At the HSEsol level, In3AlGa2P3Sb3 in P31c shows a calculated band gap of 0.6 eV. According to HSEsol, Cr2B in Fddd has a calculated band gap of 0.0 eV. Measurements on Cr2B (Fddd) find a band gap of 0 eV (a metal, no gap). At the HSE06+D3 level, C1 F5 N1 S2 in P-1 (biaxially strained by +2% in the (100) plane) shows a calculated band gap of 4.8 eV. At the r²SCAN+SOC level, Ba1 Cd1 Ga2 Zn1 in Imm2 shows a calculated band gap of 0.0 eV. According to HSE, As1 Cl6 Cs2 Cu1 in Fm-3m has a calculated band gap of 1.7 eV. According to HSE, Rb2CaSe2O8 in R-3m (-2.25% biaxial strain in the (0001) plane) has a calculated band gap of 6.1 eV. According to HSE, MgZrPd2 in Cmmm (+4.5% biaxial strain in the (100) plane) has a calculated band gap of 0.0 eV. According to GGA-PBEsol, MnFe2Al3 in Cmmm (on the lattice of MnFe2Ga3) has a calculated band gap of 0.0 eV. At the HSE level, Pt1 Rh5 in P4/mmm (at the lattice parameters of Rh5Co) shows a calculated band gap of 0.0 eV. According to OFR2, Ge2Si2C in Imm2 (at 4 GPa) has a calculated band gap of 0.0 eV. According to r²SCAN, Si in Ia-3 (+1.2% uniaxial strain along [001]) has a calculated band gap of 0.0 eV. Experimentally, unstrained Si (Ia-3) has a band gap of 0.03 eV (far-infrared transmission). According to HSE, La3Pd4Cd4 in Immm has a calculated band gap of 0.0 eV. According to r²SCAN, Cu4 Ga1 Mn1 Sn1 Zn1 in P4/mmm has a calculated band gap of 0.0 eV. According to HSE, tin(II) selenide in I4/m (biaxially strained by -1.6% in the (001) plane) has a calculated band gap of 1.5 eV. In the lab, unstrained SnSe (B29, Pnma) shows a band gap of 0.88 eV. According to HSE, Ag2 Sn5 in C2/m has a calculated band gap of 0.0 eV. According to HSE, Pb5 Sr1 Te6 in C2/m ((001) biaxial strain, ε_∥ = +3%, ε_⊥ = 0) has a calculated band gap of 1.6 eV. At the GGA-PBEsol level, Mn1 O6 Sr2 U1 in Fm-3m (remark: doubtful) shows a calculated band gap of 0.0 eV. At the HSE level, Ge1 Hf2 O8 Sn1 in I-4m2 shows a calculated band gap of 5.0 eV. According to HSE, ZrS in F-43m has a calculated band gap of 0.0 eV. When ZrS (NaCl type, Fm-3m) is measured, the band gap is 0 eV (a metal, no gap). At the HSE level, Al2 Ga3 N6 Y1 in C222 shows a calculated band gap of 3.3 eV. According to rev-vdW-DF2, Cd3 Mg1 Te4 in Pc has a calculated band gap of 0.9 eV. At the HSE level, RbCuAg2Se2 in C2/m shows a calculated band gap of 2.7 eV. According to HSE, As3 Ga5 N1 P1 in R3m has a calculated band gap of 0.0 eV. According to mBEEF, manganese mononitride in I4/mmm (biaxially strained by +2% in the (100) plane) has a calculated band gap of 0.0 eV.